Pd2Na [Fd-3m] was studied in PET-MAD-S 1.6 (machine-learned potential), where its cell volume per atom equals 17.7 Å^3/atom.
Within HSE06+D3(BJ), Ag2TeI6 [R-3] is found to have a cell volume per atom of 33.4 Å^3/atom.
SmNaO2 [I4_1/amd] was studied in DFT (PBEsol), where its cell volume per atom equals 14.3 Å^3/atom.
Within BEEF-vdW, ordered ZnS0.25Se0.5Te0.25 [I-42m] (-3% axial strain in the [001] direction) is found to have a cell volume per atom of 24.3 Å^3/atom.
CrMo2S2Se4 [P3m1] was studied in rVV10 (remark: not the ground state; doubtful), where its cell volume per atom equals 20.3 Å^3/atom.
Within hybrid DFT (HSE06), SnCd2LaGe [I4mm] is found to have a cell volume per atom of 25.1 Å^3/atom.
Within DFT (PBEsol), Au2CdSiSe2Te2 [Fmm2] is found to have a cell volume per atom of 27.4 Å^3/atom.
Within r²SCAN+D3(BJ), 1T-PtS2 [P-3m1] (at 4.5 GPa) is found to have a cell volume per atom of 16.6 Å^3/atom. Experimentally, PtS2 (P-3m1) at ambient pressure has a volume of 18.26 Å³/atom (diffraction).
inverse Heusler CoMn2Si [F-43m] was studied in hybrid DFT (HSE06) (remark: doubtful), where its cell volume per atom equals 12.8 Å^3/atom.
Within DFT (LDA), CuHg2InTe4 [I-42m] is found to have a cell volume per atom of 30.9 Å^3/atom.
PdNiAuIn [P-1] was studied in SevenNet-0 (machine-learned potential) (remark: doubtful: it relaxed to a cell whose proportions differ from the given one's by over 8%), where its cell volume per atom equals 16.1 Å^3/atom.
TaWSe2Te2 [P3m1] (+1% biaxial strain in the (0001) plane) was studied in r²SCAN+rVV10, where its cell volume per atom equals 24.3 Å^3/atom.
Within PET-OMat-S (machine-learned potential), BeCdSSe [Cm] is found to have a cell volume per atom of 21.3 Å^3/atom.
Within DFT (PBEsol), ordered RbCd0.5Zn0.5As [P-6m2] is found to have a cell volume per atom of 30.0 Å^3/atom.
Within rSCAN, SnHfO3 [R3m] (started as R3m) is found to have a cell volume per atom of 14.3 Å^3/atom.
RhSi2 [Fm-3m] was studied in DFT (r2SCAN), where its cell volume per atom equals 15.0 Å^3/atom.
Rh2TaB4 [Immm] (+0.75% axial strain in the [001] direction) was studied in r²SCAN+D3(BJ)+SOC, where its cell volume per atom equals 9.4 Å^3/atom.
FeB-type ZrGe was studied in DFT (PBEsol), where its cell volume per atom equals 18.3 Å^3/atom.
Within DFT (r2SCAN), IrLiRb2Br6 [P-3m1] (+1.2% equibiaxial strain in (11-20)) is found to have a cell volume per atom of 31.1 Å^3/atom.
Within vdW-DF3-opt2, ε-TaN [P-62m] (pressure: 2 GPa) is found to have a cell volume per atom of 11.3 Å^3/atom. Experiment gives TaN (P-62m) at ambient pressure a volume of 11.34 Å³/atom (diffraction).
Within HSE12s, ordered Sn0.5Ge2.5C [Cmm2] (pressure: 4 GPa) is found to have a cell volume per atom of 17.3 Å^3/atom.
Within vdW-DF2, TiS [P63/mmc] (-1.2% uniaxial strain along [1-100]) is found to have a cell volume per atom of 16.2 Å^3/atom. When unstrained TiS (P63/mmc) is measured, the volume is 15.18 Å³/atom (diffraction).
CaGaH5 [F-43m] was studied in Hartree-Fock, where its cell volume per atom equals 11.7 Å^3/atom.
D022-Mn3Ga [I4/mmm] (+1% uniaxial strain along [001]) was studied in DFT (PBEsol), where its cell volume per atom equals 12.0 Å^3/atom.